Q: What does LDA give for alpha-N [Pa-3] (remark: without LO-TO splitting)?
A: The ω_max(Γ) is 2401 cm⁻¹.
As measured, N (Pa-3) has a highest zone-centre phonon of 2328 cm⁻¹ (Raman).

Task: estimate the PBEsol result for Mn2AlPd9 [P-3m1].
Answer: density of electronic states g(E) within roughly 0.4 eV on either side of the Fermi level 0.848 states/eV per atom, spin polarization around the Fermi energy 7.24 %, G_Hill 68.04 GPa, Hill-averaged Young's modulus 182.0 GPa, highest Γ-point phonon frequency of the simulation cell 246.9 cm⁻¹ and maximum site-projected spin moment 3.820 μB

Task: estimate the r2SCAN result for Nb5Ga [P2/m] (uniaxial strain ε = +0.75% along [100]).
Answer: longest Nb–X distance (X = first-shell neighbor) 3.432 Å

Q: What does PBEsol give for FrBiBr6 [R-3] (remark: without LO-TO splitting)?
A: The ω_max(Γ) is 151 cm⁻¹.

Q: What does SOGGA give for CuHgAs [P63mc]?
A: The average volume per atom is 20.8 A^3/atom.

Q: What does LDA give for CrGe2 [I4/mmm] (lattice fixed to that of CrSi2)?
A: The lowest ω_opt(Γ) (< 0 if imaginary) is 245.7 cm⁻¹.

Task: estimate the PBEsol on HSE06 bands + SOC result for GaBP2 [R3m] (remark: doubtful).
Answer: mobility of holes in the c direction at room temperature 268.4 cm² V⁻¹ s⁻¹

Task: estimate the PBEsol result for wurtzite-derived Zn2PN3 (uniaxial strain ε = -1% along [100]).
Answer: calculated energy band gap 2.67 eV
Measurements on unstrained Zn2PN3 (Cmc21) find a band gap of 4.2 eV (powder, N K-edge X-ray emission and absorption spectroscopy).

Task: estimate the AM05 result for cubic CaZrF6 [Fm-3m] (+0.8% biaxial strain parallel to (001)).
Answer: calculated energy band gap 6.91 eV

Task: estimate the r2SCAN result for TiNiIrSn [I-4m2].
Answer: average volume per atom 15.1 A^3/atom

Task: estimate the PBEsol result for VFe4AlPb2 [R-3m] (remark: without LO-TO splitting).
Answer: ω_max(Γ) 273 cm⁻¹

Task: estimate the HSE06 result for Pb3Sc4O9 [R-3].
Answer: E_form -2.60 eV/atom

Task: estimate the LDA result for CsKTe [R-3m].
Answer: lowest ω_opt(Γ) (< 0 if imaginary) 28.63 cm⁻¹

Q: What does r2SCAN+rVV10 give for AlTaO4 [C2/m]?
A: The calculated lowest direct bandgap is 4.988 eV.

Task: estimate the r2SCAN result for MoPt2Ni [P4/mmm].
Answer: average volume per atom 14.1 A^3/atom

Q: What does PBEsol give for Nb8Ni3Ru [C2/m]?
A: The incompressibility is 203 GPa.

Task: estimate the PET-OMat-S (machine-learned potential) result for ordered In0.5Ga0.5P0.5Sb0.5 [Cc].
Answer: highest Γ-point phonon frequency of the simulation cell 324.0 cm⁻¹ and E_mix (ref. In2PSb and Ga2PSb, both I-42d) 5.973 meV atom⁻¹

Q: What does SevenNet-0 (machine-learned potential) give for NaMoIn2F6 [Fm-3m]?
A: The average volume per atom is 17.0 A^3/atom.

Q: What does PBEsol give for FeCo2Ga [Fm-3m] (+0.8% biaxial strain in the (001) plane)?
A: The average volume per atom is 11.3 A^3/atom.
Measurements on unstrained FeCo2Ga (Fm-3m) find a volume of 11.80 Å³/atom (diffraction).

Q: What does rVV10 give for AgGaP2Se5S [P1]?
A: The calculated energy band gap is 0.24 eV.

Task: estimate the r2SCAN result for ordered Ca2SnTe0.5Se2.5 [C2/m].
Answer: hole effective mass (harmonic mean over directions) 0.357 m0 and E_mix (ref. Ca2SnTe3 and Ca2SnSe3, both P-3m1) 25.41 meV atom⁻¹

Q: What does HSE06 give for CuPb2As3 [Cc] (+3% biaxial strain in the (010) plane) (remark: doubtful)?
A: The E_strain is 15.36 meV atom⁻¹.

Task: estimate the B1WC result for Na3HF2 [P-3m1].
Answer: average volume per atom 12.7 A^3/atom

Task: estimate the r2SCAN+D4 result for Ag4C2S3O3 [Pm].
Answer: hole effective mass (harmonic mean over directions) 0.903 m0